Computed values

[HSE06] antifluorite potassium polonide, (111) surface plane, 9.6 Å thick film: calculated band gap = 2.3 eV
[r²SCAN+D3(BJ)] Sc2SbAsS6 (Pm): mean distance from Sb to its 3 nearest neighbours = 2.531 Å, mean distance from As to its 3 nearest neighbours = 2.374 Å
[PBEsol+D3(BJ)] SrCuBiS3 (P21/m), (010) surface plane, 5.9 Å thick film: calculated band gap = 0.8 eV
[r2SCAN] LaCu2GaGe (I4mm), neutral Ga-on-La antisite, 25-atom host supercell, chemical potentials taken from the elemental phases: formation energy = 4.1 eV
[r2SCAN] ordered Mg0.5Zn0.5Au (Immm): density of states within about 0.4 eV of the Fermi level = 0.232 states/eV per atom
[r²SCAN+rVV10] NaIn2BiI6 (R3), neutral Na-on-In antisite (site 1 of 2), 30-atom host supercell, chemical potentials taken from the elemental phases (remark: doubtful: it includes the strain energy of another functional's geometry): formation energy = -1.8 eV
[DSH] palmierite-type strontium orthovanadate: calculated widest gap near the Fermi level = 7.257 eV, calculated gap between filled and empty levels = 7.257 eV [expt.: optical gap 3.75 eV (powder, diffuse reflectance edge)]
[HSE06] Mg9LaSc2 (C2/m): density of states within about 0.4 eV of the Fermi level = 0.677 states/eV per atom
[HISS] LaCu2F6 (C2/m), (010) surface plane, 6.1 Å thick film: largest spin moment on one atom = 0.864 μB
[r2SCAN] Zr2ScFe2Cu (I4mm): density = 6.936 g/cm³, mean distance to the nearest neighbour = 2.709 Å, lattice constant a = 4.437 Å, lattice constant c = 19.59 Å, mean distance from Sc to its 13 nearest neighbours = 2.897 Å, mean distance from Zr to its 13 nearest neighbours = 2.904 Å
[PBEsol] ilmenite-type MgGeO3 (R-3), Lu substituting for Mg, 1 in 8: lattice constant a = 5.036 Å, lattice constant c = 13.90 Å, mean distance from the doped site to its 6 nearest neighbours = 2.194 Å, change in volume per atom = 3.902 %
[PBEsol] Sc3PdNi2 (P4/mmm), Co dopant on a Ni site, 1 in every 8 substituted: density of states within about 0.4 eV of the Fermi level = 0.679 states/eV per atom
[r2SCAN] L12 MnNi3 (Pm-3m), Ti substituting for Ni, 1 in 24 (remark: doubtful): density of states within about 0.4 eV of the Fermi level = 0.595 states/eV per atom, spin polarisation near the Fermi level = -25.65 %, net spin moment of the cell = 42.37 μB, largest spin moment on one atom = 3.627 μB
[HISS] Ti4Ir3, (10-10) film, about 13 Å thick, with Nb for the outermost Ti: work function = 3.8 eV
[HSEsol] Ta3Ni2 (I4/mmm), (110) surface, 6.7 Å film: density of states within about 0.2 eV of the Fermi level = 0.950 states/eV per atom
[LDA] Ru6Al4SiGe (C2/m) (remark: doubtful: it includes the strain energy of another functional's geometry): energy of mixing from Ru3Al2Si and Ru3Al2Ge in the Cmmm structure = 2.947 meV/atom